| Compound | Symmetry | System | Method | Remark | Result | measured |
|---|---|---|---|---|---|---|
| C1 O2 V6 | P-31m | - | LAK | - | D(E) averaged from about 0.2 eV below to about 0.2 eV above E_F 0.743 states/eV per atom | - |
| ordered Zn0.2Mg0.8Se0.4Te0.6 | I-4m2 | - | PBEsol | - | enthalpy of formation -0.88 eV atom⁻¹ | - |
| K2Ag2ThS4 | C2/m | - | r2SCAN+D4+SOC | doubtful | reciprocal of the direction-averaged inverse hole effective mass 0.909 m_0 | - |
| V2SSe2Te | P3m1 | - | r2SCAN+rVV10 | - | crystallographic density D_x 5.473 g/cm3; avg. NN distance r_NN 2.486 Å; unit-cell edge length a 3.432 Å; unit-cell edge length c 12.48 Å; mean distance between the vanadium site and the 6 closest atoms 2.521 Å | - |
| Bi1 O4 Sb1 | Cmc21 | - | MACE-MPA-0+D3(BJ) (machine-learned potential) | - | G_VRH 72.40 GPa; E_Hill 179.9 GPa; ν_H 0.243; v_L (polycrystal) 5.116 km s⁻¹; polycrystalline transverse sound velocity 2.982 km s⁻¹; Debye temperature (elastic) 414.5 K | - |
| HgZn3Se4 | P3m1 | - | Stillinger-Weber (force field) | without LO-TO splitting | top zone-centre optical mode 329 cm^-1 | - |
| Al1 C1 In1 Zr2 | P4/mmm | - | vdW-DF-cx | doubtful: it includes the strain energy of another functional's geometry | enthalpy of formation -0.39 eV atom⁻¹ | - |
| Ag1 Al2 Cu1 O4 | P-6m2 | biaxially strained by -3.6% in the (0001) plane | r2SCAN+rVV10 | - | E_strained − E_unstrained 36.19 meV atom⁻¹; half-trace of the in-plane stress tensor (compression negative) -16.78 GPa | - |
| ordered Mg0.5Cd0.5S0.5Te0.5 | P3m1 | -0.5% uniaxial deformation along [0001] | PBEsol | - | mean atomic volume 28.5 Å3/atom | - |
| IrRu3 | Pmmm | - | PBEsol | - | mean atomic volume 13.5 Å3/atom | - |
| In3 Ni2 | P-3m1 | - | LDA | - | enthalpy of formation -0.24 eV atom⁻¹ | formation enthalpy -103.6 kJ/mol (298.15 K, experimental value quoted from Schmid) |
| ordered HgS0.4Se0.2Te0.4 | R3m | - | PET-OMat-S (machine-learned potential) | - | B_0 39 GPa | - |
| CoAu3 | R-3m | - | PET-OMat-S (machine-learned potential) | - | mean atomic volume 16.5 Å3/atom | - |
| Mn1 Ni4 Pd1 | F-43m | - | PBEsol+SOC | - | D(E) averaged from about 0.2 eV below to about 0.2 eV above E_F 1.242 states/eV per atom; largest atomic spin magnetic moment 3.627 μ_B; highest atom-resolved orbital moment m_L in absolute value 0.027 μ_B | - |
| ZrTiN2 | P-3m1 | - | AM05 | - | mean atomic volume 10.5 Å3/atom | - |
| Ag2 Ga1 S1 Sc1 Se3 | P1 | - | HSE06 | - | electron band mass 0.33 m_0 | - |
| Ti3RhZn2 | P4mm | - | WC | - | calculated energy gap 0.00 eV | - |
| Bi2 Ca1 S4 | R-3m | - | rVV10 | without LO-TO splitting | top zone-centre optical mode 264 cm^-1 | - |
| Al1 Hf2 | I4/mcm | - | OFR2 | - | mean atomic volume 19.8 Å3/atom | - |
| ordered LuInSe2.5S0.5 | Cm | - | PET-OMAD-S+D3(BJ) (machine-learned potential) | - | G_VRH 15.17 GPa; E_Hill 40.71 GPa; ν_H 0.342 | - |
| Ge1 S1 Se1 Sr1 | P4/mmm | - | WC | - | lowest optical phonon frequency at Γ (imaginary shown as negative) -180.8 cm^-1 | - |
| Co1 Ga2 Se4 | I-42m | - | HSE06 | doubtful | electron band mass 0.27 m_0 | - |
| Ti3 W1 Zn2 | P4/mmm | - | r2SCAN+SOC | - | mean atomic volume 15.6 Å3/atom | - |
| As1 I6 Li2 Tl1 | R-3 | +2% uniaxial deformation along [0001] | PBEsol | - | mean atomic volume 36.3 Å3/atom | - |
| K1 O4 Ta1 Tl2 | Cm | biaxially strained by -1% in the (001) plane | SevenNet-0 (machine-learned potential) | - | mean atomic volume 21.9 Å3/atom | - |
| Hf8 In1 | I4/mmm | - | rev-vdW-DF2 | doubtful: it includes the strain energy of another functional's geometry | enthalpy of formation -0.10 eV atom⁻¹ | - |
| WC-type TaC | P-6m2 | - | LDA | - | mean atomic volume 11.1 Å3/atom | TaC (Fm-3m): volume 11.04 Å³/atom (diffraction) |
| SiTe2 | I-42d | - | PET-MAD-S 1.6 (machine-learned potential) | - | enthalpy of formation -0.11 eV atom⁻¹ | - |
| Ba1 F1 N1 Sr1 | R3m | - | GLLB-SC | - | calculated E_g (direct) 4.289 eV | - |
| Hf1 Pt2 V1 | Imma | - | r²SCAN | - | enthalpy of formation -0.64 eV atom⁻¹ | - |
| Co1 Ge2 Pd1 Si2 | R-3m | - | PET-OMat-S (machine-learned potential) | - | lowest optical phonon frequency at Γ (imaginary shown as negative) 76.68 cm^-1 | - |
| Pt1 S6 Sn1 Zr1 | Cm | - | r²SCAN | doubtful: it includes the strain energy of another functional's geometry | enthalpy of formation -0.90 eV atom⁻¹ | - |